Task: estimate the PBEsol result for CdZn3S4 [R3m] (at p = 6 GPa).
Answer: lowest zone-center optical phonon frequency (negative if imaginary) 32.51 cm^-1, average high-frequency dielectric constant 6.171, directionally averaged long-wavelength refractive index 2.484 and birefringence (ne − no) 0.055

Task: estimate the PBEsol result for TaGeSi [I4mm].
Answer: electronic density of states near the Fermi level (within about 0.2 eV) 0.275 states/eV per atom, Fermi velocity averaged over the Fermi surface 7.745 10⁵ m/s, free-carrier plasma energy averaged over all directions 5.655 eV, ab-plane unscreened plasma frequency 6.033 eV, unscreened plasma frequency along c 4.812 eV and bulk resistivity × MFP, directional mean 13.18 10⁻¹⁶ Ω m²

Task: estimate the r²SCAN result for Gd2Cu2GeSn [P-6m2].
Answer: lowest zone-center optical phonon frequency (negative if imaginary) -54.15 cm^-1

Task: estimate the PBEsol on HSE06 bands + SOC result for AlB2N3 [Imm2] (at p = 10 GPa).
Answer: one-third of the trace of the electron mobility tensor at 300 K 703.2 cm² V⁻¹ s⁻¹ and hole mobility at 300 K averaged over x, y and z 154.7 cm² V⁻¹ s⁻¹

Task: estimate the DD-RSH-CAM result for wolframite-type gallium orthotantalate [P2/c] (uniaxially strained by +1% along [100], zero transverse strain).
Answer: calculated lowest direct bandgap 6.578 eV

Q: What does r2SCAN+SOC give for Ba2GeSe4 [Ama2] (-2.4% equibiaxial strain in (001), other strain components zero)?
A: The calculated band gap is 2.03 eV.

Task: estimate the HSE03 result for Nd2AuZnSi2 [P-6m2] (remark: doubtful: the cell isn't fully relaxed).
Answer: calculated band gap 0.00 eV

Q: What does r²SCAN give for Be2CuAlS4 [I-42m]?
A: The ρ is 3.006 g/cm^3, the average nearest-neighbour interatomic distance is 2.168 Å, the unit-cell edge length a is 5.054 Å, the c-axis lattice parameter is 10.24 Å and the avg. NN distance at the Al site (4 neighbors) is 2.252 Å.

Task: estimate the HSE06 result for Ga5Al2P3Sb4 [R3m] (at p = 1.5 GPa).
Answer: calculated lowest direct bandgap 0.191 eV

Task: estimate the LDA result for VNi6Bi [P4/mmm] (biaxial ε∥ = -2%, (001) plane).
Answer: elastic strain energy 8.233 meV atom⁻¹ and half-trace of the in-plane stress tensor (compression negative) -6.009 GPa

Task: estimate the OFR2 result for aluminium (Al) ([111] axis strained uniaxially by -3.6%).
Answer: electronic density of states near the Fermi level (within about 0.2 eV) 0.365 states/eV per atom, Fermi velocity averaged over the Fermi surface 14.74 10⁵ m/s, free-carrier plasma energy averaged over all directions 12.23 eV, ab-plane unscreened plasma frequency 12.45 eV, unscreened plasma frequency along c 11.79 eV and bulk resistivity × MFP, directional mean 5.284 10⁻¹⁶ Ω m²
Experimentally, unstrained Al (Fm-3m) has a plasma energy of 12.5 eV (298 K, intraband Drude strength, optical), a plasma energy of 12.5 eV (Drude fit to optical data) and a product of resistivity and mean free path of 7.6 10⁻¹⁶ Ω m² (single crystal, by Fuchs' model, residual resistivity against thickness).

Q: What does HISS give for RuB2 [Pmmn]?
A: The lowest zone-center optical phonon frequency (negative if imaginary) is 167.8 cm^-1.